Simulation summary

r2SCAN+SOC run on hexagonal LaCu2Ga3 [P6/mmm, No. 191], +1.6% biaxial strain in the (10-10) plane finished: volume = 17.6 Å³/atom
HSE06 run on orthorhombic Rb2AuAs [Cmcm, No. 63] finished: volume = 33.7 Å³/atom
HSE06 run on monoclinic Fe2CoPt3 [P2/m, No. 10] finished: volume = 14.2 Å³/atom
PBEsol run on hexagonal HfO [P-62m, No. 189] finished: volume = 12.3 Å³/atom
HSE06 run on rhombohedral ScInS2 [R3m, No. 160], -1.2% biaxial strain in the (0001) plane finished: volume = 22.3 Å³/atom
r2SCAN run on tetragonal Li2O [P42/mnm, No. 136], +3% biaxial strain in the (001) plane finished: volume = 9.8 Å³/atom; vs experiment: unstrained Li2O (Fm-3m): volume = 8.19 Å³/atom (diffraction)
r2SCAN run on trigonal BeZn7S5Se3 [P3m1, No. 156] finished: volume = 20.0 Å³/atom
r2SCAN run on monoclinic Pb3ZnSTe2Se [Pm, No. 6], +1.2% uniaxial strain along [001] finished: volume = 31.5 Å³/atom
PET-OMat-S (machine-learned potential) run on Hf2Pb [I4/mcm] finished: volume = 23.4 Å³/atom
r2SCAN run on monoclinic ordered Hf0.5Zr0.5V5 [C2/m, No. 12], -0.8% biaxial strain in the (001) plane finished: volume = 14.7 Å³/atom
PBEsol run on orthorhombic Sc4PdAu3Ag4 [Imm2, No. 44] finished: volume = 17.7 Å³/atom
PBEsol run on trigonal Ce2N2Se [P-3m1, No. 164] finished: volume = 18.1 Å³/atom
PBEsol run on B20 CrGe [P213] finished: volume = 13.0 Å³/atom
LAK run on NiAs-type NbS [P63/mmc, No. 194], +3% biaxial strain in the (10-10) plane finished: volume = 16.9 Å³/atom; vs experiment: unstrained NbS (P63/mmc): volume = 15.42 Å³/atom (diffraction)
GAM run on LaZrBi [P4/nmm] finished: volume = 30.5 Å³/atom
PBEsol run on Rb3Sc2AlSb3H3 [R3] finished: volume = 28.9 Å³/atom
r2SCAN run on orthorhombic ordered InP0.75Sb0.25 [Amm2, No. 38], +0.75% biaxial strain in the (100) plane finished: volume = 28.3 Å³/atom
BEEF-vdW run on monoclinic La5Nb2O12 [C2/m, No. 12] finished: volume = 16.0 Å³/atom
PBEsol+D3(BJ) run on tetragonal Sr2AuO4 [I4/mmm, No. 139] finished: volume = 14.3 Å³/atom
HSE06 run on monoclinic InGa2BSb4 [Pm, No. 6], +3% biaxial strain in the (001) plane finished: volume = 28.6 Å³/atom
PBEsol run on orthorhombic Ba3SnS4 [Pmm2, No. 25] finished: volume = 30.1 Å³/atom
rev-vdW-DF2 run on orthorhombic Nb2Pd [Fmmm, No. 69] finished: volume = 16.8 Å³/atom
PBEsol run on Ba6Bi2SbBr3 [C2/m] finished: volume = 41.0 Å³/atom
r2SCAN run on Pt2Ge2TeS [P21], at 20 GPa finished: volume = 17.0 Å³/atom
PBEsol run on BaSrAg2S2Se [Cm], at 2 GPa finished: volume = 24.8 Å³/atom
OFR2 run on EuGe2-type BaSi2, -1.2% uniaxial strain along [0001] finished: volume = 24.7 Å³/atom; vs experiment: unstrained BaSi2 (P-3m1): volume = 25.20 Å³/atom (diffraction)
vdW-DF run on rhombohedral Mg2PH [R-3m, No. 166] finished: volume = 21.4 Å³/atom
AM05 run on rhombohedral Zn2BiS [R-3m, No. 166] finished: volume = 20.1 Å³/atom
LDA run on tetragonal AgBSe2 [I-42d, No. 122] finished: volume = 18.6 Å³/atom
MACE-MPA-0 (machine-learned potential) run on orthorhombic BeMg2O3 [Imm2, No. 44] finished: volume = 10.4 Å³/atom
HSE06 run on NbO [Pm-3m], -0.5% uniaxial strain along [111] finished: volume = 12.3 Å³/atom; vs experiment: unstrained NbO (Pm-3m): volume = 12.44 Å³/atom (diffraction)
GFN1-xTB (tight binding) run on Si5C [I-4m2] finished: volume = 17.9 Å³/atom